compound & symmetry & system & functional & remark & result & measured \\
\hline
TiPtSiGe & Pmn21 & - & PET-OMAD-S (machine-learned potential) & - & V/N 16 Å^3/atom & - \\
GaIn$_{2}$P$_{2}$As(010) surface & #44 & 18.4 Å film & DFT-PBE & - & ionisation energy 5.0 eV & - \\
MgTiN2 & Pnma & - & DFT-PBE & - & E$_{f}$ -1.3 eV/atom & - \\
CoPtFe$_{2}$(110) surface & #47 & 8.5 Å film & DFT-PBEsol & - & work function φ 5.0 eV & - \\
WSiC$_{2}$ & #156 & neutral C-on-W antisite (site 2 of 2), 32-atom cell & DFT-PBEsol & - & mean outward NN displacement Δr around the defect -0.428 Å; displacement d$_{max}$ of the most displaced host atom 0.575 Å & - \\
ordered Si$_{0.5}$Ge$_{0.5}$O$_{2}$ & #30 & substitutional vanadium impurity at the Ge site, 1 in 4 & DFT-PBE & - & total magnetization of the cell 1 μB; highest spin moment of any atom 0.968 μB & - \\
Ba2LaTaO6 & Pm & neutral La-on-Ba antisite, 30-atom cell & DFT (r2SCAN) & - & total magnetization of the cell 1 μB; highest spin moment of any atom 0.056 μB & - \\
γ-copper iodide & - & - & DFT-PBEsol & - & theoretical band-gap energy 1.2 eV & band gap = 3.12 eV \\
ZrO$_{2}$ (zirconium dioxide) & #29 & (100) face, 13.1 Å film & rev-vdW-DF2 & doubtful: it includes the strain energy of another functional's geometry & γ$_{surf}$ 1.6 J m⁻² & ZrO2 (monoclinic, P21/c): mean surface energy = 3.4 J/m² (surface enthalpy, anhydrous surface, averaged over facets, calorimetry on nanoparticles) \\
W2MoS3Se3 & - & sheet & DFT-PBEsol & doubtful & E$_{vac}$ − E$_{CBM}$ 3.6 eV & - \\
WMoS4 & P-6m2 & In substituting for W, 1 in 4 & PBE+D3(BJ) & - & length of lattice vector a 3.225 Å; length of lattice vector c 11.96 Å; average distance from the dopant site to its 6 nearest neighbors 2.540 Å; relative change in volume per atom 3.509 % & - \\
fcc nickel(111) surface & - & 4.1 Å film & WC & - & D(E) averaged from about 0.2 eV below to about 0.2 eV above E$_{F}$ 1.964 states/eV per atom; spin polarization near the Fermi level -81.11 %; highest spin moment of any atom 0.741 μB & - \\
TaSi$_{4}$C$_{5}$ & #156 & - & GFN1-xTB (tight binding) & - & D(E) averaged from about 0.4 eV below to about 0.4 eV above E$_{F}$ 0.277 states/eV per atom & - \\
monoclinic indium germanate(110) surface & - & 10.5 Å film & DFT-PBEsol & - & ionisation energy 7.4 eV & - \\
hexagonal vanadium disilicide(0001) surface & - & 10.6 Å film & DFT-PBEsol & - & D(E) averaged from about 0.2 eV below to about 0.2 eV above E$_{F}$ 0.662 states/eV per atom; spin polarization near the Fermi level -4.62 %; highest spin moment of any atom 0.861 μB & - \\
1T-TiS2 & P-3m1 & neutral S vacancy, 27-atom cell & GFN1-xTB (tight binding) & doubtful: it relaxed to a cell whose proportions differ from the given one's by over 8% & D(E) averaged from about 0.4 eV below to about 0.4 eV above E$_{F}$ 0.653 states/eV per atom & - \\
AlB$_{3}$P$_{4}$ & #12 & 2D sheet, 2 layers & rVV10 & - & theoretical band-gap energy 0.3 eV & - \\
MgZn3O4 & R3m & neutral O vacancy (site 1 of 4), 32-atom cell & DFT-PBE & - & mean outward NN displacement Δr around the defect -0.161 Å; displacement d$_{max}$ of the most displaced host atom 0.245 Å & - \\
BiSbI$_{6}$ & #149 & 2D sheet, 3 layers & HSE06@PBE & - & ionisation energy 6.5 eV & - \\
stishovite (SiO2) & P42/mnm & Bi substituting for Si, 1 in 8 & TPSS & doubtful: it includes the strain energy of another functional's geometry & ΔE$_{sub}$ 9.8 eV & - \\
trirutile-type Bi$_{2}$MgO$_{6}$ & - & - & DFT (r2SCAN) & - & V/N 13 Å^3/atom & - \\
NiLaBN(100) surface & #129 & 3.8 Å film & DFT-PBEsol & doubtful: it includes the strain energy of another functional's geometry & γ$_{surf}$ 1.8 J m⁻² & - \\
Pt$_{5}$CoFe$_{4}$(110) surface & #123 & 3.8 Å film & EAM (force field) & - & γ$_{surf}$ 2.7 J m⁻² & - \\
ordered Cd$_{0.5}$Zn$_{0.5}$O & - & (11$\bar{2}$0)-cut slab, about 8 Å thick (on the ordered crystal's own axes) & HSE06@PBE & - & ionisation energy 7.1 eV & - \\